Calculated properties

[r2SCAN] LiWN2 in P63/mmc, No. 194: formation energy = -0.69 eV/atom
[r2SCAN+rVV10] Th2N2Se in P-3m1: formation energy = -2.24 eV/atom
[r2SCAN] gallium(III) antimonide: formation energy = -0.23 eV/atom; vs expt.: formation enthalpy = -45.91 kJ/mol (298 K, tin solution calorimetry)
[PBE] ordered Ba0.5Sr0.5Mg2 in P63mc, No. 186: formation energy = -0.10 eV/atom
[r2SCAN+rVV10] CsLi2PbCl5 in P4/mmm, No. 123: formation energy = -1.96 eV/atom
[r2SCAN+rVV10] NaTaKr2Cl6 in Fm-3m: formation energy = -1.41 eV/atom
[r2SCAN+U] KLiO in Cmce, No. 64: formation energy = -1.61 eV/atom
[PBEsol] SrSb2 in Fd-3m, No. 227: formation energy = -0.48 eV/atom